First-principles data

## BiInS3 (R3m)
r2SCAN+D4 results
calculated smallest direct gap: 1.542 eV
experiment: BiInS3 (Pnma): band gap 1.3 eV (film, 500 nm, optical absorption)